Simulation summary

Co3N (space group #182), biaxially strained by -0.8% in the (10-10) plane by SevenNet-l3i5 (machine-learned potential) -> strain-induced change in total energy 0.634 meV atom⁻¹, ⟨σ_∥⟩ (tension positive) -1.263 GPa
BaSnF6 (space group #225), biaxially strained by -1.6% in the (111) plane by PBEsol+D3(BJ) -> calculated E_g (direct) 5.882 eV
ZrTeFI (space group #6) by GW (G0W0 from PBE) -> calculated energy band gap 1.61 eV
AlB4P5 (space group Imm2) by r2SCAN meta-GGA -> calculated energy band gap 0.68 eV
NbGe2 (space group #139), biaxially strained by -1.5% in the (001) plane by DFT (PBEsol) -> volume per atom 15.6 A^3/atom
BaIn2 (space group #74) by MACE-MPA-0 (machine-learned potential) -> volume per atom 33.0 A^3/atom
Na2LiCa6N3Se3 (space group #12), biaxially strained by -1.5% in the (100) plane by HSE06 hybrid DFT -> calculated E_g (direct) 1.693 eV
YHfZr6Cu4 (space group #107) by HSE06 hybrid DFT -> volume per atom 20.0 A^3/atom
Al3B3N4P2 (space group #156) by LAK (remark: doubtful: the average over energy may be far from the value at the Fermi level itself, and can even change the other way) -> density of electronic states g(E) within roughly 0.4 eV on either side of the Fermi level 0.089 states/eV per atom
TaAg3 (space group P-6m2) by PET-OMat-S (machine-learned potential) -> stiffness matrix element C44 25.20 GPa, Poisson's ratio (Hill) 0.388, v_L (polycrystal) 3.501 km/s, isotropic aggregate V_S 1.498 km/s, Debye temperature Θ_D from the average sound velocity 192.8 K
C2H8FN4O4P (space group #9) by SevenNet-0+D3(BJ) (machine-learned potential) -> volume per atom 9.3 A^3/atom [measured: volume 9.40 Å³/atom (120 K, diffraction)]
FeSbO4 (space group I41md) by vdW-DF (remark: doubtful: it includes the strain energy of another functional's geometry) -> heat of formation -1.25 eV/atom
Ru2RhAgAl6 (space group Amm2) by BEEF-vdW -> calculated energy band gap 0.00 eV
Mg2PbZnTe4 (space group #8) by vdW-DF-cx (remark: doubtful: this method may have relaxed the cell to another structure than the given one) -> harmonic mean of the directional hole effective masses 0.565 m₀
Ba2Au3Al4As (space group #115) by PET-MAD-S 1.6 (machine-learned potential) -> heat of formation -0.66 eV/atom
Bi2AlS4I (space group #12), +2% equibiaxial strain in (001), other strain components zero by PET-MAD-S 1.6 (machine-learned potential) -> strain-induced change in total energy 6.137 meV atom⁻¹, ⟨σ_∥⟩ (tension positive) 1.793 GPa